Computed values

MnAlSnO5 [Pnnm]
functional: PBEsol+DMFT at 600 K with no U on the anions
photon energy at which an insulator's DMFT absorption coefficient reaches 5 μm⁻¹: 3.5 eV
optical absorption coefficient α at λ = 633 nm (DMFT): 0.8 per μm
DMFT reflectance at 633 nm: 12 %
paramagnetic band gap in the DMFT optical calculation: 1.8 eV
fraction of incident solar energy absorbed by the 200 nm insulating layer in DMFT: 14 %

VPtO4 [I41md, No. 109]
functional: r2SCAN+DMFT at 600 K with no U on the anions
photon energy at which an insulator's DMFT absorption coefficient reaches 5 μm⁻¹: 1.1 eV
fraction of incident solar energy absorbed by the 200 nm insulating layer in DMFT: 88 %
optical absorption coefficient α at λ = 633 nm (DMFT): 28.1 per μm
DMFT reflectance at 633 nm: 33 %

Zn2Cr5P6O24 [P-1, No. 2]
functional: r2SCAN+DMFT at 600 K with no U on the anions
photon energy at which an insulator's DMFT absorption coefficient reaches 5 μm⁻¹: 4.9 eV
fraction of incident solar energy absorbed by the 200 nm insulating layer in DMFT: 5 %
optical absorption coefficient α at λ = 633 nm (DMFT): 0.0 per μm
DMFT reflectance at 633 nm: 9 %
paramagnetic band gap in the DMFT optical calculation: 2.1 eV

CrMn2SbO6 [P21/c, No. 14]
functional: PBEsol+DMFT at 600 K with no U on the anions
photon energy at which an insulator's DMFT absorption coefficient reaches 5 μm⁻¹: 2.4 eV
optical absorption coefficient α at λ = 633 nm (DMFT): 1.1 per μm
DMFT reflectance at 633 nm: 17 %
paramagnetic band gap in the DMFT optical calculation: 1.8 eV
fraction of incident solar energy absorbed by the 200 nm insulating layer in DMFT: 25 %

jimboite (manganese orthoborate)
functional: PBEsol+DMFT at 600 K with no U on the anions
photon energy at which an insulator's DMFT absorption coefficient reaches 5 μm⁻¹: 4.8 eV
optical absorption coefficient α at λ = 633 nm (DMFT): 0.0 per μm
DMFT reflectance at 633 nm: 9 %
paramagnetic band gap in the DMFT optical calculation: 3.0 eV
fraction of incident solar energy absorbed by the 200 nm insulating layer in DMFT: 0.00 %

CoBa2Ge2O7 [P-421m, No. 113]
functional: PBEsol+DMFT at 600 K with no U on the anions
photon energy at which an insulator's DMFT absorption coefficient reaches 5 μm⁻¹: 4.2 eV
optical absorption coefficient α at λ = 633 nm (DMFT): 0.0 per μm
DMFT reflectance at 633 nm: 10 %
paramagnetic band gap in the DMFT optical calculation: 2.4 eV
DMFT solar absorptance of a 200 nm film: 2.4 %

Ba3Fe2WO9 [P63mc]
functional: PBEsol+DMFT at 600 K with no U on the anions
photon energy at which an insulator's DMFT absorption coefficient reaches 5 μm⁻¹: 3.3 eV
optical absorption coefficient α at λ = 633 nm (DMFT): 2.4 per μm
DMFT reflectance at 633 nm: 17 %
paramagnetic band gap in the DMFT optical calculation: 1.5 eV
fraction of incident solar energy absorbed by the 200 nm insulating layer in DMFT: 24 %

SrV2O5 [Pmmn]
functional: r2SCAN+DMFT at 600 K with no U on the anions
photon energy at which an insulator's DMFT absorption coefficient reaches 5 μm⁻¹: 1.3 eV
DMFT solar absorptance of a 200 nm film: 50.8 %
optical absorption coefficient α at λ = 633 nm (DMFT): 6.4 per μm
DMFT reflectance at 633 nm: 14 %

V2NiTe2O10 [P-1, No. 2]
functional: r2SCAN+DMFT at 600 K with no U on the anions
photon energy at which an insulator's DMFT absorption coefficient reaches 5 μm⁻¹: 2.5 eV
DMFT solar absorptance of a 200 nm film: 22 %
optical absorption coefficient α at λ = 633 nm (DMFT): 0.0 per μm
DMFT reflectance at 633 nm: 22 %
paramagnetic band gap in the DMFT optical calculation: 2.1 eV

SrCo2P2O8 [P-3, No. 147]
functional: PBEsol+DMFT at 600 K with no U on the anions
photon energy at which an insulator's DMFT absorption coefficient reaches 5 μm⁻¹: 5.2 eV
optical absorption coefficient α at λ = 633 nm (DMFT): 0.0 per μm
DMFT reflectance at 633 nm: 6 %
paramagnetic band gap in the DMFT optical calculation: 4.0 eV
fraction of incident solar energy absorbed by the 200 nm insulating layer in DMFT: 0.00 %

Fe4CoZnO8 [F-43m, No. 216]
functional: PBEsol+DMFT at 600 K with no U on the anions
photon energy at which an insulator's DMFT absorption coefficient reaches 5 μm⁻¹: 3.3 eV
optical absorption coefficient α at λ = 633 nm (DMFT): 0.0 per μm
DMFT reflectance at 633 nm: 11 %
paramagnetic band gap in the DMFT optical calculation: 2.5 eV
DMFT solar absorptance of a 200 nm film: 4.3 %
measured: Fe4CoZnO8 (alloy, Fd-3m): band gap = 1.31 eV (diffuse reflectance)

GaFeBi2O6 [P1, No. 1]
functional: PBEsol+DMFT at 600 K with no U on the anions
photon energy at which an insulator's DMFT absorption coefficient reaches 5 μm⁻¹: 3.0 eV
optical absorption coefficient α at λ = 633 nm (DMFT): 0.1 per μm
DMFT reflectance at 633 nm: 19 %
paramagnetic band gap in the DMFT optical calculation: 1.3 eV
fraction of incident solar energy absorbed by the 200 nm insulating layer in DMFT: 11 %